DFT results

* PbZrBr6, two-dimensional structure, -1.5% biaxial strain in its plane: rSCAN conduction band minimum below the vacuum level 4.27 eV
* ordered In0.75Ga0.25Se (I-42m), -1.5% uniaxial strain along [001]: PBEsol elastic strain energy 1.309 meV per atom, stress along the uniaxial loading direction (positive for tension) -1.069 GPa
* ordered Hf0.75Zr0.25O2 (P-4m2), -1.2% biaxial strain in the (001) plane: MS2 theoretical lowest direct bandgap 4.714 eV
* ordered In0.5Al0.5Sb (P3m1): PET-OMat-S (machine-learned potential) volume per atom 33.3 Å3/atom
* BaAl4 (I4/mmm): PBEsol mass per unit volume 3.554 g/cm³, average nearest-neighbor distance ⟨dNN⟩ 2.834 Å, cell parameter a 4.519 Å, length of lattice vector c 11.22 Å, mean distance between the barium site and the 16 closest atoms 3.531 Å; vs experiment: density = 3.54 g/cm³ (X-ray density), a = 4.54, c = 11.16 Å (body-centred tetragonal)
* Sr2AsF (P4/mmm), -3% biaxial strain in the (001) plane: SevenNet-l3i5 (machine-learned potential) elastic strain energy 17.00 meV per atom, ⟨σ∥⟩ (tension positive) -3.668 GPa
* MoN (P63/mmc), -1.5% biaxial strain in the (0001) plane: AM05 electronic DOS in a window of about ±0.2 eV centered on the Fermi energy 0.395 states/eV per atom
* K5NaS3 (P-62m): r²SCAN cell parameter a 8.585 Å, length of lattice vector c 4.595 Å, mass per unit volume 1.781 g/cm³, average nearest-neighbor distance ⟨dNN⟩ 2.959 Å
* CoCu2Al2 (R3m): LAK electronic DOS in a window of about ±0.2 eV centered on the Fermi energy 0.348 states/eV per atom, spin polarization near EF -16.75 %, maximum local spin moment 1.690 Bohr magnetons
* Heusler Ni2CuSn: optB88-vdW ΔHf -0.07 eV/atom
* TiTaN2 (R-3m): r²SCAN volume per atom 10.1 Å3/atom
* antifluorite Li2O: PET-MAD-S 1.6 (machine-learned potential) volume per atom 8.0 Å3/atom; vs experiment: volume = 8.23 Å³/atom (diffraction)